DFT results

TaMoS₄ (Cm), +1.5% biaxial strain parallel to (100); rSCAN; density of states within about 0.2 eV of the Fermi level: 0.410 states/eV per atom
LiOsCa₂O₆ (Fm3̄m); rVV10; computed band gap: 0.0 eV
CoAuZn₃ (P3m1); MACE-MPA-0 (machine-learned potential); shear modulus (Hill average): 34.43 GPa; Young's modulus (Hill average): 92.22 GPa; elastic constant C11: 140.4 GPa; elastic constant C12: 77.67 GPa; elastic constant C13: 61.25 GPa; elastic constant C33: 181.3 GPa
hcp Sc (P6₃/mmc); r²SCAN; volume: 25 Å³/atom [observed: volume 25.00 Å³/atom (diffraction)]
GaSe, nanosheet, +1.6% in-plane biaxial strain; GGA-PBE; computed smallest direct gap: 1.889 eV
rutile TiO₂; revTPSS (remark: doubtful); electron effective mass: 0.87 m_e [observed: TiO2 (anatase, I41/amd): electron mass 1 m_e (single crystal)]
LuNi₄Sn (F4̄3m), +1% biaxial strain parallel to (001); PW91; computed band gap: 0.0 eV
ordered W₀.₂₅Mo₀.₇₅N (Fmm2); PET-MAD-S 1.6 (machine-learned potential); bulk modulus: 291 GPa
TiTaAl₂ (Amm2), +1% biaxial strain parallel to (010); PET-MAD-S 1.6 (machine-learned potential); volume: 17 Å³/atom
Pt₂Pb₇Sn (Cm); GGA-PBEsol; shortest distance from Pt to its first shell of neighbours: 2.746 Å; longest distance from Pt to its first shell of neighbours: 2.946 Å
WN (F4̄3m); r²SCAN; density of states within about 0.2 eV of the Fermi level: 0.927 states/eV per atom; mean Fermi velocity: 4.684 10⁵ m/s
HfSnO₄ (Cmmm), +1.6% biaxial strain parallel to (010); GGA-PBEsol; longest distance from Sn to its first shell of neighbours: 2.116 Å; strain normal to the (010) plane: -0.492 %